Compound  Symmetry  System  Method  Remark  Calculated energy band gap [eV]  lab value
beta-NaFeO2-type ZnGeN2  -  biaxial ε∥ = +3%, (001) plane  DFT-LDA  -  1.7  unstrained ZnGeN2 (Pna21): band gap = 3.2 eV (powder, diffuse reflectance at room temperature)
In3GaSe4  P3m1  +2% uniaxial strain along [11-20], other dimensions held  HSE06@PBE  -  0.8  -
Si2N2O  Cmc21  -  GW (G0W0@PBE)  -  7.0  -
monoclinic ordered Ga0.5Al0.5N  Cm, monoclinic  -  HSE06@PBE  -  4.0  -
Sc2CaHfO6  R-3  at 3 GPa  PBE0+D3(BJ)  -  7.0  -
B1 NaBr  -  pressurized to 6 GPa  DFT (r2SCAN)  -  5.7  NaBr (rock-salt, Fm-3m) at ambient pressure: band gap = 7.5 eV (approximate)
xenotime YPO4  I4_1/amd, tetragonal  strained +6.75% in shear between [100] and [001]  HSE06@PBE  -  7.9  unstrained YPO4 (I41/amd): optical gap = 8.55 eV (powder, 7 K, exciton peak in VUV luminescence excitation spectrum)
trigonal LuYO3  P-3m1, trigonal  -  DFT (PBEsol)  -  4.2  -
rutile TiO2  -  ε_biax = +1.5% in the (001) plane, all other strains zero  HSEsol  -  3.3  unstrained TiO2 (rutile, P42/mnm): band gap = 3.1 eV
GeS  -  two-dimensional structure, +2.4% in-plane uniaxial strain perpendicular to the shortest lattice vector, other dimensions fixed  DFT (PBEsol)  -  1.4  -
cubic Ir3Gd  Pm-3m, cubic  -  PBEsol+U  -  0.0  -
chalcopyrite ZnSiAs2  I-42d  -  HSE06@PBE  -  1.8  band gap = 1.7 eV (chalcopyrite, 298 K)
rhombohedral In3AlSbP3  R3m, rhombohedral  with the lattice vectors of AlIn3SbAs3  DFT (PBEsol)  doubtful: the gap is so narrow that the bands may be crossed or inverted  0.1  -
La3Y3TaNbSe14  P1  -  DFT (PBE)  -  0.7  -
MoSeTe  -  sheet  HSE03  doubtful: the step to a band edge, which was taken from another method's bands, may not hold here  0.3  -
InGa3O6  R-3  R-3 order with 12% unlike pairs  PBE+D3  -  1.8  (In0.25Ga0.75)2O3 (alloy): band gap = 4.55 eV (film)
α-quartz GeO2  -  -  PBE+D3(BJ)  -  2.9  band gap = 6.6 eV (hexagonal, quartz type)
trigonal Al2GaP3  P3m1, trigonal  with the lattice vectors of GaAl2As3  GW (G0W0@PBE)  -  2.1  -
monoclinic AlGa5N6  Pm, monoclinic  -  HSE06@PBE  -  3.4  -
rhombohedral AlF3  -  -  WC  -  7.5  band gap = 11.0 eV (approximate value)
TaNBr  R3m  at 1 GPa  optB88-vdW  -  0.0  -
rhombohedral InP  R-3m, rhombohedral  -  DFT (PBEsol)  -  0.6  InP (F-43m): band gap = 1.35 eV (300 K)
orthorhombic In2BSb3  Imm2, orthorhombic  ε_[001] = +2.4%, uniaxial  DFT (PBEsol)  -  0.0  -
NbTe4  P4/mcc  -  vdW-DF-cx  -  0.0  band gap = 0 eV (metallic, no gap)
MoO3-II  -  -  GW (G0W0@PBE)  -  3.2  MoO3 (α, orthorhombic): band gap = 3.0 eV (bulk, approximate value)
antimonselite (Sb2Se3)  -  biaxial ε∥ = -2.25%, (100) plane  HSE06@PBE  doubtful: the k-points may have missed a band edge, or a crossing of bands  1.3  unstrained Sb2Se3 (Pnma): band gap = 1.2 eV (300 K)
Ge3Si5  Pm  -  B3LYP  -  1.8  -
trigonal ordered In0.5Al0.5N  P3m1, trigonal  uniaxially strained by +3% along [0001], zero transverse strain  DFT (r2SCAN)  -  0.8  In0.5Al0.5N (alloy, wurtzite, P63mc): optical gap = 2.56 eV (film, sputtered on sapphire, degenerate n-type 10^20-10^21 cm-3, Burstein-Moss shifted)
monoclinic LuYLa2O6  Pm, monoclinic  -  r²SCANh  -  5.3  -
cubic Ag2O  -  -  PBEsol0  -  1.9  band gap = 1.2 eV (300 K)
tetragonal Ni3Pt3RuMn  P4mm, tetragonal  biaxial ε∥ = +2%, (001) plane  DFT (PBE)  -  0.0  -
K2AgBiI6  Fm-3m  at 2 GPa  HSE06@PBE  -  1.2  -